First-principles data

[PET-MAD-S 1.6 (machine-learned potential)] Pb5BeS3Se3 (space group P3m1, No. 156) (remark: without LO-TO splitting): highest zone-center phonon frequency = 370 cm-1
[vdW-DF-C09] C6H9BF3NO (space group P2_1/c, No. 14): volume = 8.4 Å³/atom; vs observed: volume = 9.22 Å³/atom (98 K, diffraction)
[r2SCAN-L] Fe2CdSi (space group P4/mmm, No. 123): net magnetic moment = 0.74 μB/atom
[EAM (force field)] CoPt4Ni3 (space group I4/mmm, No. 139): shear modulus (Hill average) = 58.71 GPa, Young's modulus (Hill average) = 161.7 GPa, elastic constant C11 = 279.4 GPa, elastic constant C12 = 188.1 GPa, elastic constant C13 = 198.8 GPa, elastic constant C33 = 242.2 GPa